DFT results

According to DFT-r2SCAN, TcFe2B (space group Cmcm) has a volume of 10.5 Å³/atom.
According to DFT-r2SCAN, hexagonal HfTi5Cr6Ge6 (space group P-62m) has a volume of 15.3 Å³/atom.
At the DFT-r2SCAN level, monoclinic YNb3C3 (space group C2/m) shows a volume of 14.0 Å³/atom.
According to r2SCAN+rVV10, kravtsovite (PdAg2S) has a volume of 17.0 Å³/atom.
According to DFT-r2SCAN, tetragonal CoGaGe2 (space group I4/mmm) has a volume of 15.7 Å³/atom.
At the DFT-r2SCAN level, triclinic CuFe5N4 (space group P1) shows a volume of 10.7 Å³/atom.
According to DFT-r2SCAN, Ti2W5Fe6 (space group R-3m) has a volume of 13.8 Å³/atom.
At the DFT-r2SCAN level, Sr2YBiSe5 (space group P-1) shows a volume of 31.4 Å³/atom.
According to r2SCAN+U, orthorhombic NiInO3 (space group Cmcm) has a volume of 11.2 Å³/atom.
According to DFT-r2SCAN, NbMn5Ru4 (space group Cmmm) has a volume of 13.9 Å³/atom.
At the r2SCAN+U level, monoclinic Er7Mn8O24 (space group Pm) shows a volume of 10.9 Å³/atom.
According to r2SCAN+U, tetragonal LiMgMnMoO4 (space group I-4m2) has a volume of 10.1 Å³/atom.
According to DFT-r2SCAN, hexagonal ScAu2Al (space group P63/mmc) has a volume of 18.3 Å³/atom.
According to DFT-r2SCAN, orthorhombic ScIn2N3 (space group Pnma) has a volume of 13.9 Å³/atom.
According to r2SCAN+rVV10, triclinic V3PdSb3 (space group P1) has a volume of 19.3 Å³/atom.
At the r2SCAN+rVV10 level, trigonal CuSe (space group P-3m1) shows a volume of 19.8 Å³/atom. In experiments on CuSe (P63/mmc), the volume is 19.31 Å³/atom (diffraction).